orthorhombic MgHgCu in Imma, #74 was studied in DFT (LDA), where its formation energy equals -0.11 eV per atom.

Within DFT (LDA), rhombohedral Sc5AlN6 in R32, #155 (remark: doubtful: it includes the strain energy of another functional's geometry) is found to have a formation energy of -2.10 eV per atom.

Within MACE-MPA-0 (machine-learned potential), cubic gadolinium hexaboride in Pm-3m, #221 is found to have a formation energy of -0.47 eV per atom.

Within SevenNet-0 (machine-learned potential), trigonal HgZn5O6 in P3m1, #156 is found to have a formation energy of -1.23 eV per atom.

Within DFT (LDA), monoclinic MgZn3O4 in Cm, #8 (remark: doubtful: it includes the strain energy of another functional's geometry) is found to have a formation energy of -1.92 eV per atom.

Within DFT-PBEsol, a 2D sheet of BiSbSeTe2 (remark: doubtful: it includes the strain energy of another functional's geometry) is found to have a formation energy of -0.20 eV per atom.

CoNiSi in F-43m was studied in PET-OMat-S (machine-learned potential), where its formation energy equals -0.05 eV per atom.

Within rSCAN, LiCaHSiO4 in P21 (remark: doubtful: it includes the strain energy of another functional's geometry) is found to have a formation energy of -2.71 eV per atom.

NbWSe4 in P-6m2 was studied in LAK (remark: doubtful: it includes the strain energy of another functional's geometry), where its formation energy equals -0.67 eV per atom.

monoclinic SnGeSiO6 in P2, #3 was studied in LAK (remark: doubtful: it includes the strain energy of another functional's geometry), where its formation energy equals -2.09 eV per atom.

monoclinic Ge13Sn3 in Cm, #8 was studied in DFT-PBE (remark: doubtful: it includes the strain energy of another functional's geometry), where its formation energy equals 0.07 eV per atom.

Within DFT-r2SCAN, hexagonal NbMoN2 in P-6m2, #187 is found to have a formation energy of -0.84 eV per atom.

InGa2Al2As5 in Imm2 was studied in SevenNet-l3i5 (machine-learned potential), where its formation energy equals -0.38 eV per atom.

Within revPBE, monoclinic HfO2 in P21/c (remark: doubtful: it includes the strain energy of another functional's geometry) is found to have a formation energy of -3.32 eV per atom. Experimentally, HfO2 (P21/c) has a formation enthalpy of -1145 kJ/mol (298 K, Barin thermochemical tables).

Within DFT-PBEsol, rhombohedral lithium indium oxide in R-3m, #166 is found to have a formation energy of -1.70 eV per atom.

Within DFT-r2SCAN, trigonal Pb3C2Ge in P3m1, #156 is found to have a formation energy of 1.09 eV per atom.

Within PET-MAD-S 1.6 (machine-learned potential), a 2D sheet of WMoSe4 is found to have a formation energy of -0.59 eV per atom.

trigonal IrCoNiSi6 in P3m1, #156 was studied in DFT-PBEsol, where its formation energy equals -0.54 eV per atom.

GeSb2Te4 in I-4m2 was studied in PET-OMat-S (machine-learned potential), where its formation energy equals -0.02 eV per atom. In the lab, GeSb2Te4 (layered tetradymite-like, R-3m) shows a formation enthalpy of -79.14 kJ/mol (298 K, silver-saturated, extrapolated from 455-505 K, EMF of galvanic cells).

MgZnGa4O8 in F-43m was studied in DFT-PBEsol (remark: doubtful: it includes the strain energy of another functional's geometry), where its formation energy equals -2.04 eV per atom.

hexagonal NbCo6Ge6 in P6/mmm, #191 was studied in rev-vdW-DF2 (remark: doubtful: it includes the strain energy of another functional's geometry), where its formation energy equals -0.27 eV per atom.

Within DFT (LDA), rhombohedral GeScSbTe4 in R3m, #160 is found to have a formation energy of -0.50 eV per atom.

Within DFT-PBE, orthorhombic DyLaNi10 in Immm, #71 is found to have a formation energy of -0.31 eV per atom.

cubic ThPt2 in Fd-3m, #227 was studied in DFT-PBEsol, where its formation energy equals -1.01 eV per atom.

Within PET-OMAD-S (machine-learned potential), trigonal GaScN2 in P-3m1, #164 is found to have a formation energy of -1.12 eV per atom.

Within PET-OMat-S (machine-learned potential), trigonal TiSiC2 in P3m1, #156 is found to have a formation energy of -0.12 eV per atom.

hexagonal HfZrMn2Si2 in P-62m, #189 was studied in DFT-PBE, where its formation energy equals -0.68 eV per atom.

Within DFT-PBEsol, orthorhombic Hg2ZnSTe2 in Imm2, #44 is found to have a formation energy of -0.24 eV per atom.

rhombohedral CoZnSi2As2 in R3m, #160 was studied in DFT-r2SCAN (remark: doubtful: it includes the strain energy of another functional's geometry), where its formation energy equals 0.16 eV per atom.

hexagonal NbSTe in P6_3mc, #186 was studied in SCAN (remark: doubtful: it includes the strain energy of another functional's geometry), where its formation energy equals -0.83 eV per atom.

Within DFT-PBE, Ba2SbTaO6 in P4/mmm is found to have a formation energy of -2.47 eV per atom.

Within AM05, monoclinic Y2HfTiO7 in Cm, #8 (remark: doubtful: it includes the strain energy of another functional's geometry) is found to have a formation energy of -3.52 eV per atom.